{"compound": "Zn2SrP2", "space_group": "#164", "method": "ensemble Monte Carlo (on r2SCAN's valleys corrected by HSE06)", "fall of the electrons' velocity between the field of its maximum and twice that field [%]": 20, "maximum drift velocity of electrons [10⁷ cm/s]": 1.18, "field at which electrons reach 90% of their maximum velocity [kV/cm]": 87, "electron mobility along the field by Monte Carlo [cm²/(V s)]": 200, "field at the electrons' peak velocity [kV/cm]": 130, "mean energy of electrons at 100 kV/cm [eV]": 0.123}
{"compound": "In2AuNa(010)", "space_group": "#63", "method": "r2SCAN+rVV10", "work function [eV]": 3.25}
{"compound": "InGaN2", "space_group": "Pmc21", "method": "HSE06", "lattice thermal conductivity along a at 300 K by the Boltzmann equation in HSE06 [W/(m K)]": 92.77, "lattice thermal conductivity along b at 300 K by the Boltzmann equation in HSE06 [W/(m K)]": 67.85, "lattice thermal conductivity along c at 300 K by the Boltzmann equation in HSE06 [W/(m K)]": 75.30, "free path beyond which half of the heat is carried at 300 K by the Boltzmann equation in HSE06 [nm]": 313.0, "mean lattice thermal conductivity with one isotope of each element at 300 K by the Boltzmann equation in HSE06 [W/(m K)]": 83.12, "share of the heat-carrying phonons' scattering that is by four-phonon collisions at 300 K by the Boltzmann equation in HSE06 [%]": 4.5}
{"compound": "Ge2SiS6", "space_group": "#72", "method": "r2SCANh", "calculated band gap [eV]": 2.68}
{"compound": "ordered ZnTe0.5Se0.5", "space_group": "#115", "method": "r2SCAN+rVV10", "lattice thermal conductivity in its best direction at 300 K by the Boltzmann equation in r2SCAN [W/(m K)]": 13.46}
{"compound": "Cu2MgSiSe3S", "space_group": "Cm", "method": "r2SCAN", "net magnetic moment [μB per atom]": 0.00}
{"compound": "silver hexachlororhenate(0001)", "space_group": "#148", "method": "r2SCAN+rVV10", "ionization potential [eV]": 6.69}
{"compound": "InAl3N4", "space_group": "Cm", "system": "(31-3) surface", "method": "r2SCAN", "surface energy [J/m²]": 1.98}
{"compound": "Y2Si3O3N4(101)", "space_group": "#113", "method": "r2SCAN", "ionization potential [eV]": 4.74}
{"compound": "ZrFeSbO6", "space_group": "#14", "method": "HSE06, on the structure from r2SCAN", "electronic permittivity": 4.61}
{"compound": "AlCdSbS", "space_group": "#160", "method": "r2SCAN's bands fitted to HSE06's (with spin-orbit coupling)", "band gap of the bands used, in HSE06 with spin-orbit coupling [eV]": 0.83}
{"compound": "AlBi3O6", "space_group": "#36", "method": "r2SCANh", "net magnetic moment [μB per atom]": 0.00}
{"compound": "Mo4Ru", "space_group": "R-3m", "system": "(12-35) surface", "method": "r2SCAN", "surface energy [J/m²]": 2.90}
{"compound": "NiCu2TeO6", "space_group": "#24", "method": "Boltzmann equation in r2SCAN+U", "remark": "without scattering by spins", "ratio of the best direction's lattice thermal conductivity to the worst's at 300 K by the Boltzmann equation in r2SCAN+U": 1.05, "lattice thermal conductivity in its worst direction at 300 K by the Boltzmann equation in r2SCAN+U [W/(m K)]": 1.32, "mean lattice thermal conductivity in r2SCAN+U at 300 K [W/(m K)]": 1.30}
{"compound": "ferroelectric lithium tantalate", "method": "r2SCAN", "calculated least direct gap [eV]": 4.39, "experimental value": "smallest direct gap = 4.9 eV (298 K)"}
{"compound": "In2Ba3O6", "space_group": "#139", "system": "gap: HSE06, wavelength: 532, thickness: 500", "method": "an independent-particle absorption spectrum (r2SCAN, shifted to HSE06's gap)", "calculated height of the onset of absorption above the band gap [eV]": 0.75, "refractive index at 532 nm": 2.10, "birefringence at 532 nm": 0.050}
{"compound": "Zr4C3O", "space_group": "Cmmm", "method": "r2SCAN", "net magnetic moment [μB per atom]": 0.00}
{"compound": "Zn2AlO2N", "space_group": "Cmc21", "system": "temperature: 300", "method": "r2SCAN", "mean lattice thermal conductivity with one isotope of each element at 300 K by the Boltzmann equation in r2SCAN [W/(m K)]": 27.08, "share of the heat-carrying phonons' scattering that is by four-phonon collisions at 300 K by the Boltzmann equation in r2SCAN [%]": 7.0, "free path beyond which half of the heat is carried at 300 K by the Boltzmann equation in r2SCAN [nm]": 152.1}
{"compound": "NaCrF4", "space_group": "P21/c", "method": "r2SCAN+U", "formation energy [eV per atom]": -3.07}
{"compound": "Ta2LaSrO3N3", "space_group": "#8", "system": "temperature: 300", "method": "r2SCAN", "lattice thermal conductivity along c at 300 K by the Boltzmann equation in r2SCAN [W/(m K)]": 5.02}
{"compound": "lithium oxide", "space_group": "#225", "method": "r2SCAN", "formation energy [eV per atom]": -1.98, "experimental value": "formation enthalpy = -596 kJ/mol, or -2.06 eV/atom (298 K)"}
{"compound": "orthorhombic magnesium germanium nitride", "space_group": "#33", "method": "MPB, on r2SCAN+rVV10 with the gap of HSE06", "shortest wavelength at which a waveguide's dispersion is anomalous [nm]": 609}
{"compound": "BiScO4", "space_group": "Cmmm", "system": "(010) surface", "method": "r2SCAN", "ionization potential [eV]": 7.77}
{"compound": "PtK2S2", "space_group": "#71", "method": "r2SCAN+rVV10", "formation energy [eV per atom]": -1.12}
{"compound": "zinc-blende GaP", "space_group": "F-43m", "method": "strained cells' levels (r2SCAN, without spin-orbit coupling)", "electrons' deformation potential [eV]": 3.7}
{"compound": "GaInBeSe4", "space_group": "#82", "method": "r2SCAN+rVV10", "net magnetic moment [μB per atom]": 0.00}
{"compound": "α-silicon nitride", "method": "Boltzmann equation in r2SCAN", "share of the lattice thermal conductivity that is tunnelling between modes at 300 K by the Boltzmann equation in r2SCAN [%]": 0.37, "ratio of the best direction's lattice thermal conductivity to the worst's at 300 K by the Boltzmann equation in r2SCAN": 1.31, "lattice thermal conductivity in its worst direction at 300 K by the Boltzmann equation in r2SCAN [W/(m K)]": 139.78, "mean width of the phonons, as a share of their frequency, at 300 K by the Boltzmann equation in r2SCAN [%]": 0.17, "mean lattice thermal conductivity at 300 K by the Boltzmann equation in r2SCAN [W/(m K)]": 154.28, "mean lattice thermal conductivity in r2SCAN at 300 K in grains of 20 nm [W/(m K)]": 12.83, "experimental value": "thermal conductivity = 59 W/(m K) (300 K)"}
{"compound": "AlPt2O6", "space_group": "#136", "method": "r2SCAN", "remark": "the magnetic order is undecided", "net magnetic moment [μB per atom]": 0.08}
{"compound": "MgCdZn2O4", "space_group": "Pc", "method": "HSE06", "calculated band gap [eV]": 2.60}
{"compound": "hexagonal MnPtGa", "space_group": "P63/mmc", "system": "(10-13) surface", "method": "r2SCAN", "surface energy [J/m²]": 1.33}
{"compound": "CoAgF6", "space_group": "#2", "system": "temperature: 300", "method": "Boltzmann equation in PET-OMat, on a structure that the potential relaxed and DFT didn't", "mean width of the phonons, as a share of their frequency, at 300 K by the Boltzmann equation in a learned potential [%]": 4.33, "share of the lattice thermal conductivity that is tunnelling between modes at 300 K by the Boltzmann equation in a learned potential [%]": 9.30, "share of the heat-carrying phonons' scattering that is by four-phonon collisions at 300 K by the Boltzmann equation in a learned potential [%]": 14.7, "free path beyond which half of the heat is carried at 300 K by the Boltzmann equation in a learned potential [nm]": 12.6}
{"compound": "SiTeS", "space_group": "#12", "method": "BSE on r2SCAN", "linear dichroism of the S K edge [Mb]": 0.45, "depth of the S K edge's first peak under the conduction band by the Bethe-Salpeter equation [eV]": -0.8}